Simulation summary

Crystal & Symmetry & Case & Method & Remark & Result & experiment \\
\hline
TaCo$_2$Al & Fm$\bar{3}$m, cubic & - & PBEsol & without LO-TO splitting & highest zone-center phonon frequency 322 cm-1 & - \\
trigonal ThCu$_2$Br$_6$ & P-31m, No. 162 & - & r2SCAN+D3(BJ) & without LO-TO splitting & highest zone-center phonon frequency 188 cm-1 & - \\
Ti$_3$MoC$_2$N$_2$ & Cmmm, orthorhombic & - & PBEsol & without LO-TO splitting & highest zone-center phonon frequency 725 cm-1 & - \\
Sn$_4$S$_5$ & I4/m, tetragonal & - & LDA & - & lowest optical phonon at the zone centre (negative if imaginary) 67.68 cm⁻¹ & - \\
Cd3Zn2Se4Te & Cm & at 4 GPa & PET-MAD-S 1.6 (machine-learned potential) & without LO-TO splitting & highest zone-center phonon frequency 240 cm-1 & - \\
orthorhombic SiS$_2$ & - & -1.5% axial strain in the [100] direction & PET-OMat-S+D3(BJ) (machine-learned potential) & - & energy relative to the unstrained cell 0.383 meV/atom; uniaxial stress, positive in tension -0.256 GPa & - \\
LaSc$_2$Zn & P4mm, tetragonal & - & PET-OMat-S (machine-learned potential) & - & volume 25.3 Å³/atom & - \\
AuAg$_2$Sn & I$\bar{4}$m2, tetragonal & - & r2SCAN & - & density of states within about 0.2 eV of the Fermi level 0.209 states/eV per atom; mean Fermi velocity 10.70 10⁵ m/s; Drude plasma energy (mean over directions) 6.239 eV; Drude plasma energy (in the basal plane) 6.494 eV; Drude plasma energy (along c) 5.696 eV; resistivity times mean free path, ρλ (mean over directions) 15.15 10⁻¹⁶ Ω m² & - \\
WRu$_2$In & P4/mmm, tetragonal & - & optB86b-vdW & - & density of states within about 0.2 eV of the Fermi level 0.830 states/eV per atom; mean Fermi velocity 4.537 10⁵ m/s & - \\
Sr$_2$NiCu & R3m, rhombohedral & constrained to the Sr$_2$AuCu lattice & r2SCAN & - & phonon-limited resistivity at 300 K 16.2 μΩ cm & - \\
AgCuAl$_2$Se$_4$ & I$\bar{4}$2m, tetragonal & - & r2SCAN+rVV10 & - & hole mass (harmonic mean over directions) 0.405 m_e & - \\
Mg2HgZn5Te8 & P3m1 & - & PBEsol & without LO-TO splitting & highest zone-center phonon frequency 291 cm-1 & - \\
Tl$_2$ZrBr$_6$ & R$\bar{3}$, rhombohedral & - & rVV10 & doubtful: the cell is unstable against strain in DFT & elastic constant C11 23.01 GPa; elastic constant C12 18.23 GPa; elastic constant C13 16.53 GPa; elastic constant C33 33.49 GPa; elastic constant C44 1.71 GPa & - \\
Sr2MnI6 & P-31m & - & r2SCAN & doubtful: it includes the strain energy of another functional's geometry & formation energy -1.71 eV/atom & - \\
SnSiO4 & P63 & - & rigid-ion Morse (force field) & doubtful & shear modulus (Hill average) 23.58 GPa; Young's modulus (Hill average) 65.47 GPa; highest zone-centre vibration of the computed cell 1031 cm⁻¹; Poisson's ratio (Hill average) 0.388; longitudinal speed of sound in a polycrystal 7.058 km/s; transverse speed of sound in a polycrystal 3.018 km/s & - \\
Sc$_2$Co$_3$Ga & R$\bar{3}$m, rhombohedral & - & PET-OMat-S (machine-learned potential) & without LO-TO splitting & highest zone-center phonon frequency 334 cm-1 & - \\
MnPd2Cu & Fm-3m & - & r2SCAN & - & volume 14.0 Å³/atom & - \\
Ca$_2$FeN$_2$ & C2/m, monoclinic & - & AM05 & not the ground state & calculated band gap 0.00 eV & - \\
V$_3$Ta$_2$WC$_6$ & P4mm, tetragonal & - & SevenNet-0 (machine-learned potential) & without LO-TO splitting & highest zone-center phonon frequency 639 cm-1 & - \\
FrCs$_2$I$_2$Br & Cm, monoclinic & - & r2SCAN & - & formation energy -1.94 eV/atom & - \\
Ba$_2$LaNbO$_6$ & C2/m, monoclinic & +1% axial strain in the [010] direction & PBEsol & - & static dielectric constant 54.6 & unstrained Ba2LaNbO6 (C2/m): static permittivity 45 (Hakki-Coleman resonator) \\
CsLiPbF6 & P312 & - & optB88-vdW & - & mean electron effective mass 1.17 m_e & - \\
BiNbO$_4$ & Cmc2$_1$, orthorhombic & ε = +2.25% along [010], all other strain components zero & r2SCAN & - & mean distance to the nearest neighbour 2.019 Å; shortest distance from Bi to its first shell of neighbours 2.257 Å; longest distance from Bi to its first shell of neighbours 2.847 Å & - \\
WVGeSi$_3$ & Amm2, orthorhombic & - & PBEsol & - & bulk modulus 199 GPa & - \\
Mg$_2$YSi$_2$ & P4/mmm, tetragonal & under biaxial strain of +1.6% in the (001) plane, other dimensions fixed & WC & - & density of states within about 0.2 eV of the Fermi level 0.351 states/eV per atom; energy relative to the unstrained cell 4.945 meV/atom; mean in-plane stress, positive in tension 2.589 GPa & - \\
MnCo$_2$In$_3$ & Cmmm, orthorhombic & - & HSE06 & doubtful: the cell isn't fully relaxed & net magnetic moment 1.14 μB/atom & - \\
Ti2MnB2 & Cmmm & - & HSE06 & - & calculated band gap 0.00 eV & - \\
K$_2$PdH$_6$ & Fm$\bar{3}$m, cubic & - & r2SCAN & - & calculated band gap 3.74 eV & - \\
AlSe & P6$_3$/mmc, hexagonal & - & rev-vdW-DF2 & - & density of states within about 0.2 eV of the Fermi level 0.437 states/eV per atom; mean Fermi velocity 5.366 10⁵ m/s; energy relative to the R3m structure 382.7 meV/atom & - \\
NaAg2YCl6 & R-3 & - & r2SCAN+SOC & - & formation energy -1.73 eV/atom & - \\
Zn2Sn2PAs3 & C2 & - & MACE-MPA-0 (machine-learned potential) & - & shear modulus (Hill average) 26.70 GPa; Young's modulus (Hill average) 70.18 GPa; highest zone-centre vibration of the computed cell 304.2 cm⁻¹; Poisson's ratio (Hill average) 0.314; longitudinal speed of sound in a polycrystal 4.398 km/s; transverse speed of sound in a polycrystal 2.289 km/s & - \\
ThCr2Si2-type SrCo$_2$Si$_2$ & - & under biaxial strain of +1% in the (001) plane, other dimensions fixed & MACE-MPA-0 (machine-learned potential) & without LO-TO splitting & highest zone-center phonon frequency 321 cm-1 & - \\